{"compound": "Mg7TiH16", "space_group": "Fm-3m", "system": "neutral Ti self-interstitial, 24-atom host supercell, chemical potentials taken from the elemental phases", "method": "LDA", "remark": "doubtful: it includes the strain energy of another functional's geometry", "formation energy [eV]": 0.00}
{"compound": "A15 Nb3Al", "space_group": "Pm-3n", "system": "Cu replacing Nb, 1 in every 24 substituted", "method": "PET-MAD-S 1.6 (machine-learned potential)", "substitution energy [eV]": 0.74}
{"compound": "Mg4LaCu", "space_group": "P-62m", "system": "neutral Mg on the La site, 54-atom host supercell, chemical potentials taken from the elemental phases", "method": "PBEsol", "formation energy [eV]": 1.05}
{"compound": "ScMn2Ga4", "space_group": "I4/mmm", "system": "Hf substituting for Sc, 1 in 4", "method": "PBEsol", "lattice constant a [Å]": 6.321, "lattice constant c [Å]": 5.112, "mean distance from the doped site to its 4 nearest neighbours [Å]": 2.681, "change in volume per atom [%]": 0.197}
{"compound": "MnAuAg(110) surface", "space_group": "I4mm", "system": "slab thickness = 4.7 Å", "method": "HSE06", "theoretical band gap [eV]": 0.00}
{"compound": "PtSeTe", "space_group": "P-3m1", "system": "2D sheet, number of layers: 2", "method": "r2SCAN", "density of states within about 0.2 eV of the Fermi level [states/eV per atom]": 0.303}
{"compound": "BaAu2InBi(100) surface", "space_group": "I-4m2", "system": "slab thickness = 9.4 Å", "method": "r2SCAN+D3(BJ)-ATM+SOC", "density of states within about 0.2 eV of the Fermi level [states/eV per atom]": 0.452}
{"compound": "MnFe7Pd6Ni2", "space_group": "C2", "method": "HSE06", "theoretical band gap [eV]": 0.00}
{"compound": "CaBe2Ge2-type CeNi2As2(100) surface", "system": "slab thickness = 8.3 Å", "method": "r2SCAN", "mean distance to the nearest neighbour [Å]": 2.433, "distance between the film's outermost nuclei [Å]": 6.970, "shortest distance between two atoms [Å]": 2.308}
{"compound": "HfSeTe", "space_group": "Cm", "system": "2D sheet, 1 monolayer", "method": "r2SCAN", "theoretical band gap [eV]": 0.15}
{"compound": "LiBaGaP2(100) surface", "space_group": "C2/m", "system": "slab thickness = 5.4 Å", "method": "HSE06", "theoretical smallest direct gap [eV]": 1.712}
{"compound": "VPdNi4", "space_group": "F-43m", "system": "Co replacing Pd, 1 in every 4 substituted", "method": "PET-OMat-S (machine-learned potential)", "substitution energy [eV]": 0.85}
{"compound": "Sc4Ga3Ge", "space_group": "Pmm2", "system": "Sn replacing Ga (site 1 of 3), 1 in every 12 substituted", "method": "PBEsol", "substitution energy [eV]": -0.04}
{"compound": "CoAg", "space_group": "R-3m", "system": "Zn replacing Co, 1 in every 16 substituted", "method": "PBEsol+DMFT", "largest lasting moment of a d shell in the paramagnet [μB]": 1.475, "largest instantaneous moment of a d shell [μB]": 1.803}
{"compound": "Hf2AsP", "space_group": "R3m", "system": "neutral As vacancy, 52-atom cell", "method": "r2SCAN", "mean outward shift of the defect site's first shell of neighbours [Å]": 0.058, "largest shift of a host atom [Å]": 0.154}
{"compound": "RbLaS2(11-20) surface", "space_group": "R-3m", "system": "slab thickness = 8.5 Å", "experimental value": "RbLaS2 (R-3m): band gap = 3.84 eV (doped, band edge in photoluminescence excitation)", "method": "HSE06", "theoretical band gap [eV]": 3.48}